First-principles data

1. Ga2Al2SnO8 (space group C2/m, No. 12): r2SCAN modulus of rigidity 85 GPa, Young's modulus 218 GPa
2. trirutile-type magnesium ditantalate: DD-r2SCANH with spin-orbit coupling calculated energy gap 5.20 eV [measured: band gap 4.28 eV (absorption edge in optical transmission)]
3. Na6Cu3ZrTi2O12 (space group C2/m, No. 12): r2SCAN modulus of rigidity 64 GPa, Young's modulus 160 GPa
4. CsLa(SeO3)I2 (space group P21/m): HSE06 calculated smallest direct gap 5.07 eV, calculated band gap including spin-orbit coupling 4.73 eV, theoretical density 4.11 g cm⁻³, energy relative to competing phases 5 meV per atom
5. Sn2SbAs3 (space group Immm, No. 71): LDA bulk modulus B0 78 GPa
6. MgV2O5 (space group Cmcm, No. 63), temperature: 300: r2SCAN+U r2SCAN+U BTE 4ph share of heat-carrying phonon scattering at T = 300 K 18.6 %, phonon mean free path at 50% cumulative lattice thermal conductivity at 300 K (BTE, r2SCAN+U) 36.3 nm
7. CsLiGa2S2Cl4 (space group C2/c), (010) surface: r2SCAN E_vac − E_VBM 6.03 eV
8. BaMgSnBi (space group I4/mmm, No. 139): r2SCAN+rVV10 theoretical density 6.08 g cm⁻³, energy relative to competing phases 104 meV per atom, cohesive energy of the solid 3.18 eV atom⁻¹, electronic density of states at the Fermi level N(EF) 0.30 per eV per atom
9. Mg2HgCdS4 (space group Pmm2), (001) surface: r2SCAN (remark: may be polar) surface energy per unit area 1.20 J/m^2
10. Tl2Pb2O3 (space group I213, No. 199): HSE06 with spin-orbit coupling HSE06 band gap including spin-orbit coupling 2.63 eV, VB-edge spin splitting Δv from HSE06 0.000 meV, HSE06 k-linear spin-splitting coefficient at the VBM 0.13 eV Å, proportion of Rashba-type spin texture at the VB edge calculated with HSE06 0.00 %, fraction of the valence-band-edge spin texture along a single axis (HSE06) 33 %, HSE06-calculated overall uniaxial share of spin polarisation at the valence band edge 33 %
11. Re2Os4Ir (space group P63/mmc): r2SCAN theoretical density 22.15 g cm⁻³, energy relative to competing phases 47 meV per atom, cohesive energy of the solid 7.91 eV atom⁻¹, electronic density of states at the Fermi level N(EF) 0.62 per eV per atom
12. Au2SnSb (space group Pmmn, No. 59): r2SCAN net spin moment 0.00 Bohr magnetons per atom
13. boron nitride (space group R-3m, No. 166), temperature: 300: Boltzmann equation in r2SCAN+rVV10 average κL at 300 K (BTE, r2SCAN) 207.31 W/(m·K), mean relative phonon linewidth at 300 K (dispersion-corrected r2SCAN) 0.5 %, r2SCAN BTE coherent share of κ_lat at 300 K 0.14 % [measured: BN (phase not stated): thermal conductivity 60 W/(m K) (ceramic, 298 to 373 K)]
14. MgPtBe4 (space group F-43m, No. 216): r2SCAN modulus of rigidity 147 GPa, Young's modulus 331 GPa
15. LuMgGaO4 (space group R3m, No. 160), (10-17) face: r2SCAN (remark: may be polar) surface energy per unit area 1.65 J/m^2
16. Ca2HgAs2 (space group Cmc21): r2SCAN calculated smallest direct gap 0.64 eV